1. NaBiSe2 (R-3m): r2SCAN+rVV10 incompressibility 41 GPa
2. Fe2Si (P-3m1): r2SCAN meta-GGA maximum local magnetic moment 2.82 μ_B, J_s 0.00 T, Fermi-level spin polarization magnitude 0.00 %, energy of the lowest non-ferromagnetic order relative to the ferromagnetic state -26 meV per magnetic atom
3. ScCu2Al (Fm-3m): r2SCAN meta-GGA E_form -0.43 eV/atom
4. Hf5Ge3 (P63/mcm): r2SCAN meta-GGA average volume per atom 19.0 A^3/atom
5. CaMgF4 (Cmc21): AFQMC on cohesion (with the RPA's size correction) auxiliary-field QMC cohesive energy E_coh 5.113 eV/atom, correlation fraction of the cohesive energy (E_coh^corr/E_coh) 22 %
6. Si2C2H3Cl5 (P-1): r2SCAN meta-GGA average volume per atom 20.2 A^3/atom [measured: volume = 18.94 Å³/atom (293 K, diffraction)]
7. La3FeO6 (Cmc21): HSE06 hybrid DFT theoretical smallest direct band-gap energy E_g,dir 4.73 eV
8. K3SbS3 (P213): r2SCAN+rVV10 E_form -1.17 eV/atom